MgCdSnO3 in P4mm, no. 99 was studied in r2SCAN+D3(BJ), where its energy of formation equals -1.5 eV/atom.

Ru3Sb in Pm-3m, no. 221 (at the lattice parameters of Ni3Sb) was studied in PBE (remark: doubtful), where its mean Fermi velocity equals 2.989 10⁵ m/s.

InAlO3 in R32, no. 155 was studied in MACE-MPA-0+D3(BJ) (machine-learned potential), where its bulk modulus equals 194 GPa.

Within rVV10, 2H-WSe2 ((0001) biaxial strain, ε = -2%) is found to have a volume of 21 Å³/atom. When unstrained WSe2 (P63/mmc) is measured, the volume is 20.26 Å³/atom (diffraction).

Within PBEsol, Pb2ZrTaO6 in Fm-3m, no. 225 (at the lattice parameters of Pb2TaTiO6) is found to have a mean distance to the nearest neighbour of 2.135 Å and a mean distance from the Zr site to its 6 nearest neighbours of 2.032 Å.

Within PBE, Li2ScTaRh4 in R-3m, no. 166 is found to have a density of states within about 0.2 eV of the Fermi level of 0.459 states/eV per atom.

Within PBEsol, InVC2 in R3m, no. 160 ((11-20) biaxial strain, ε = +4.5%) is found to have a strain normal to the (11-20) plane of -3.625 %.

Within LDA, TaNbSi2C4 in P3m1, no. 156 (ordered P3m1 structure with 40% unlike-atom pairs) is found to have a density of states within about 0.4 eV of the Fermi level of 0.373 states/eV per atom.

Ga2AlN2As in P3m1, no. 156 was studied in MACE-MPA-0 (machine-learned potential), where its bulk modulus equals 96 GPa.

Within HSE06@PBE, Cd2SeTe in P-4m2, no. 115 is found to have a calculated smallest direct gap of 1.197 eV.

Mn2HgSi in Pmmm, no. 47 (at the lattice parameters of Mn2HgGe) was studied in PBEsol, where its net moment equals 1.4 μB/atom.

PtOS in P4/nmm, no. 129 was studied in r2SCAN+D3(BJ)-ATM+SOC, where its density of states within about 0.2 eV of the Fermi level equals 0.457 states/eV per atom.

Within r²SCAN, YCr4Mn3O12 in Im-3, no. 204 is found to have a net moment of 1.2 μB/atom.

Within PBEsol, AlBNSb in R3m, no. 160 is found to have a lowest optical phonon at the zone centre (negative if imaginary) of 80.92 cm⁻¹.

Within PBEsol, Ni3Ag3Sn2 in Amm2, no. 38 ((001) biaxial strain, ε = -1%) is found to have a density of states within about 0.2 eV of the Fermi level of 0.570 states/eV per atom, an energy relative to the unstrained cell of 1.273 meV/atom and a mean in-plane stress, positive in tension of -1.239 GPa.

Within optB88-vdW, YPt4B in P6/mmm, no. 191 (at the lattice parameters of YNi4B) is found to have a density of states within about 0.4 eV of the Fermi level of 0.283 states/eV per atom.